Computed values

formula; space group; case; experiment; method; remark; electron affinity χ [eV]
yttrium phosphate; -; (100)-oriented film, ≈10-Å-thick layer; -; PBE0@PBE; -; 1.42
ZnWO4; C2/c; sheet, 1 layer; -; optB86b-vdW; -; 4.28
ordered AlP₀.₈As₀.₂; R3m, No. 160; (112̄0) facet, 7.9-Å-thick slab; -; LDA; -; 4.64
YScN₂; P4/mmm, No. 123; (110) facet, 7.1-Å-thick slab; -; LDA; -; 3.42
SiGeN2O; P21; (100) surface, 9.5 Å film; -; LDA; -; 3.99
hexagonal cadmium sulfide; -; (112̄0) facet, 8.3-Å-thick slab; CdS (P63mc): electron affinity 4.5 eV (approximate value); PBE+D3; -; 4.08
In₂GaAs₃; I4̄m2, No. 119; (100) facet, 6.3-Å-thick slab; -; r2SCAN; -; 4.59
Sc2InN3; I4/mmm; (110) surface, 9.1 Å film; -; LDA; -; 3.29
Li₂ClF; P4/mmm, No. 123; (110) facet, 11.9-Å-thick slab; -; r2SCAN+D3(BJ); doubtful: the cells may differ in a second way, such as a distortion that only some of them made, so their differences needn't come from the stated change; 0.71
indium monosulfide; P6₃/mmc, No. 194; 2D form, thickness of 2 layers; -; LDA; -; 5.09
zincblende zinc selenide; F4̄3m, No. 216; (110) facet, 8.0-Å-thick slab; electron affinity 4.12 eV ((110) face, photoemission ionisation energy minus band gap); HSE06@PBE; -; 3.46
SnHgSe2; Cm; sheet, 3 layers; -; PBE+D3(BJ); -; 4.79
rock-salt AgCl; Fm-3m; (001) surface, 8.2 Å film; AgCl (Fm-3m): electron affinity 3 eV; HSE03; -; 3.82
Ge₂BiSbTe₅; Cm, No. 8; (010) facet, 9.3-Å-thick slab; -; HSE06; doubtful: the k-mesh, or the interpolation on it, may be too coarse; 4.57
SnPb₃Se₂Te₂; C2/m, No. 12; (100) facet, 21.6-Å-thick slab; -; HSE06@PBE; -; 3.58
AuGaSeTe; R3m; (11-20) surface, 8.6 Å film; -; rVV10; -; 4.38
Rb₂KScH₆; Fm3̄m, No. 225; (110) facet, 6.5-Å-thick slab; -; PBE; -; 1.39
beta-TaNO; P21/c; (001) surface, 10.1 Å film; -; HSEsol; -; 4.90
rutile-type silica; -; (100) facet, 14.7-Å-thick slab; SiO2 (amorphous): electron affinity 0.9 eV (300 K, approximate); PBEsol; -; 3.84
Li2CaSiO4; I-42m; (100) surface, 5.0 Å film; -; r2SCAN; -; 2.82
InAlO₃; Cc, No. 9; (010) facet, 6.1-Å-thick slab; -; HSE06; -; 3.95
AlBN₂; -; Si incorporated on the B sublattice in a sheet, 1 in every 8 substituted; -; HSE06; -; 1.97
HfO2; Pca21; (010) surface, 10.0 Å film; HfO2 (phase not stated): electron affinity 2.5 eV; HSE06@PBE; -; 2.89
lutetium tantalate; Pc, No. 7; (010) facet, 5.0-Å-thick slab; -; revPBE; -; 3.04